Simulation summary

Crystal, Space group, System, Method, Remark, Result, expt.
BaSrHfSnO₆, P4/nmm, -, PBE, -, hole mass (harmonic mean over directions) 1.297 m_e, -
rock-salt LaAs, Fm-3m, at 1 GPa, WC, doubtful, density of states within about 0.2 eV of the Fermi level 0.117 states/eV per atom, -
CuCdInO₃, P3m1, pressurized to 10 GPa, PBEsol, -, density of states within about 0.2 eV of the Fermi level 0.291 states/eV per atom, -
ordered In₀.₈Ga₀.₂P, R3m, -, LDA, doubtful: it includes the strain energy of another functional's geometry, energy of formation -0.2 eV/atom, -
MgZnCd₂O₄, Cmc2₁, -2.4% biaxial strain parallel to (010), CHGNet 0.3.0 (machine-learned potential), -, "energy relative to the unstrained cell 5.413 meV/atom; mean in-plane stress, positive in tension -2.347 GPa", -
InTe, P63/mmc, at 1.5 GPa, LDA, doubtful: it includes the strain energy of another functional's geometry, enthalpy relative to the R3m structure 5.32 meV/atom, -
ordered ZnS₀.₂Te₀.₈, R3m, -, PET-OMat-S (machine-learned potential), without LO-TO splitting, top optical phonon 288 cm-1, -
Hg2Zn2SeSTe2, P3m1, +3% uniaxial strain along [0001], PBEsol, -, "energy relative to the unstrained cell 5.949 meV/atom; uniaxial stress, positive in tension 2.397 GPa", -
wurtzite GaN, P6₃mc, -, PBEsol, -, shear modulus (Hill average) 108.2 GPa; Young's modulus (Hill average) 272.6 GPa; elastic constant C11 346.2 GPa; elastic constant C12 127.4 GPa; elastic constant C13 91.78 GPa, "shear modulus 120 GPa (isotropic average), Young's modulus 308 GPa (single crystal), C11 390 GPa (wurtzite, single crystal, bulk), C12 145 GPa (single crystal, 300 K), C13 106 GPa (wurtzite, single crystal, bulk)"
ordered Ga₁.₅Al₀.₅O₃, Cm, +1.6% biaxial strain parallel to (001), PBEsol, -, volume 11 Å³/atom, -
BaCaRu₂O₆, P4/mmm, -, PBEsol, -, density of states within about 0.2 eV of the Fermi level 0.520 states/eV per atom; spin polarisation near the Fermi level 5.89 %; largest spin moment on one atom 1.161 μB, -
Y₄AgHg₂Cd, R3̄m, using the Y₄AgHg₂In cell parameters, r2SCAN, -, mean distance to the nearest neighbour 3.170 Å; mean distance from the Cd site to its 14 nearest neighbours 3.422 Å, -
Fe3NiSb3As5, Pm, -, AM05, -, spin polarisation near the Fermi level 0.52 %; largest spin moment on one atom 0.547 μB, -
NaMoS₃, Pm3̄m, -, rSCAN, -, volume 21 Å³/atom, -
HgZnSeTe, R3m, -, HSE06, -, computed band gap 0.6 eV, -
Bi3Sb, R3m, +1% biaxial strain in the (0001) plane, PBEsol, -, "energy relative to the unstrained cell 1.668 meV/atom; mean in-plane stress, positive in tension 0.797 GPa", -
ordered Hg₀.₅Zn₀.₅S, P3̄m1, -, PBEsol+D3(BJ), doubtful: it relaxed to a cell whose proportions differ from the given one's by over 8%, energy of formation -0.4 eV/atom, -
Eu₃Pt₄Ge₁₆, I4/mmm, -, PBE+U, -, energy of formation -0.4 eV/atom, -
RbK₂Mn₂F₇, I4/mmm, -, PBE+U, -, "computed gap between filled and empty bands at the mesh's k-points, which can be wider than the band gap (0 if under 0.1 eV) 3.99 eV", -
YCo5, P6/mmm, +0.75% biaxial strain in the (0001) plane, PBEsol, -, net moment 1.2 μB/atom, unstrained YCo5 (P6/mmm): saturation moment per atom 1.383 μB (low-temperature magnetization)
Mo₃Pt, Pm3̄m, -, PBEsol, -, volume 15 Å³/atom, Mo3Pt (Pm-3n): volume 15.50 Å³/atom (diffraction)
alpha-quartz GeO2, P3221, -, PBEsol, -, mean electron mass 0.42 m_e, -
GdFe₁₀Si₂, Immm, -, PBE+U, -, energy of formation -0.2 eV/atom, -
CoNiO₄, -, "two-dimensional structure, uniaxial Δa/a_0 = -2%, with a the shortest lattice vector", PBE, -, net moment 0.2 μB/atom, -
Tl₃AlGa₂S₃Se₃, Cm, -, rVV10, -, energy of formation -0.4 eV/atom, -
LiCoNbO4, P4322, -, HSE03, -, net moment 0.4 μB/atom, -
ordered Si₂.₅Ge₀.₅C₂, R3m, pressurized to 5 GPa, PBEsol, doubtful: the cell's symmetry or starting geometry may have kept it from a lower structure, density of states within about 0.2 eV of the Fermi level 0.231 states/eV per atom, -
CuAu-I ordered InGaAs2, P-4m2, +1% uniaxial strain along [110], PBEsol, without LO-TO splitting, top optical phonon 236 cm-1, -
Hg₄SSeTe₂, P3m1, -, PET-OMAD-S (machine-learned potential), -, elastic constant C44 10.16 GPa; Poisson's ratio (Hill average) 0.378; longitudinal speed of sound in a polycrystal 2.780 km/s; transverse speed of sound in a polycrystal 1.232 km/s; elastic Debye temperature 132.2 K, -
Sr3ZrHfTiO9, Amm2, -, r2SCAN, -, computed band gap 3.0 eV, -
Au₂CoSn, P6̄m2, -, PET-OMat-S (machine-learned potential), not the ground state; doubtful: it relaxed to a cell whose proportions differ from the given one's by over 8%, energy of formation 0.2 eV/atom, -
MgBi₂O₅, Cmcm, pressurized to 9 GPa, PBEsol, -, lattice constant a 4.195 Å; lattice constant b 10.39 Å; lattice constant c 10.53 Å; density 7.559 g/cm³; mean distance to the nearest neighbour 2.073 Å; shortest distance from O to its first shell of neighbours 1.971 Å, -